ordered In0.2Al0.8P0.6As0.4 (R3m, No. 160), neutral antisite As on the P sublattice (next to 4 Al), 40-atom cell by GGA-PBE (remark: doubtful) -> calculated max. energy gap near EF 1.286 eV
ordered Ga0.2Al0.8As0.8Sb0.2 (R3m, No. 160), neutral antisite Ga on the As sublattice (site 3 of 4), 40-atom cell by GGA-PBEsol -> calculated max. energy gap near EF 0.220 eV, calculated E_LUMO − E_HOMO 0.000 eV
ordered Mg0.5Zn0.5O (Pmn2_1, No. 31), under +2% of biaxial strain in the (001) plane ({0001} on the underlying hexagonal axes) by rSCAN -> calculated max. energy gap near EF 2.402 eV, calculated E_LUMO − E_HOMO 2.402 eV; vs experiment: Mg0.5Zn0.5O (alloy): band gap 4.5 eV (film, metastable solid solution)
hafnium monocarbide (P6_3mc, No. 186) by GGA-PBE -> calculated max. energy gap near EF 0.792 eV, calculated E_LUMO − E_HOMO 0.792 eV
Al6P5N (P31m, No. 157), neutral vacancy on the Al sublattice (site 3 of 3), 36-atom cell by DFT-LDA -> calculated max. energy gap near EF 0.375 eV, calculated E_LUMO − E_HOMO 0.000 eV
In2GaAlO6 (R3), neutral Al-on-In antisite (site 1 of 2), 40-atom cell by PBE0@PBE -> calculated max. energy gap near EF 4.498 eV, calculated E_LUMO − E_HOMO 4.498 eV
K3ZnH5 (I4/mcm, No. 140) by HSE06@PBE -> calculated max. energy gap near EF 4.803 eV, calculated E_LUMO − E_HOMO 4.803 eV
2H-copper indium oxide (P6_3/mmc, No. 194) by PBE0 -> calculated max. energy gap near EF 2.504 eV, calculated E_LUMO − E_HOMO 2.504 eV
ordered Hf0.25Ti0.75O2 (P2, No. 3), F on the O site (site 3 of 4), 12.5% F by r2SCAN meta-GGA -> calculated max. energy gap near EF 3.067 eV, calculated E_LUMO − E_HOMO 0.000 eV
pyrite FeS2 (Pa-3) by HSE06 hybrid DFT -> calculated max. energy gap near EF 2.048 eV, calculated E_LUMO − E_HOMO 2.048 eV
2H-MoS2 (P63/mmc), under +3.6% of biaxial strain in the (0001) plane by HSE06 hybrid DFT -> calculated max. energy gap near EF 0.928 eV, calculated E_LUMO − E_HOMO 0.928 eV
WMoSe4 (P-6m2) by GGA-PBEsol -> calculated max. energy gap near EF 0.857 eV, calculated E_LUMO − E_HOMO 0.857 eV; vs experiment: Mo0.5W0.5Se2 (monolayer, P63/mmc): optical gap 1.65 eV (monolayer, 12 K, photoluminescence)
ScInAlN3 (P3m1), neutral In-on-Al antisite, 24-atom cell by HSE06 hybrid DFT -> calculated max. energy gap near EF 2.929 eV, calculated E_LUMO − E_HOMO 2.929 eV
ordered GaTe0.25Se0.5S0.25 (P3m1, No. 156), Si on the Ga site (site 3 of 4), 1 in 16 by DFT-LDA -> calculated max. energy gap near EF 0.308 eV, calculated E_LUMO − E_HOMO 0.000 eV
InGa5N6 (P3m1), neutral Ga vacancy (site 2 of 5), 36-atom cell by GGA-PBEsol (remark: doubtful: the moment doesn't fit the electron count, so bands are partly filled on this k-mesh) -> calculated max. energy gap near EF 0.231 eV, calculated E_LUMO − E_HOMO 0.000 eV
6H-SiC (P63mc), Bi substituting for Si (site 1 of 3), 1 in 24 by GGA-PBE -> calculated max. energy gap near EF 1.466 eV, calculated E_LUMO − E_HOMO 0.000 eV; vs experiment: undoped SiC (6H, P63mc): band gap 3.0 eV (UV-Vis-NIR transmission)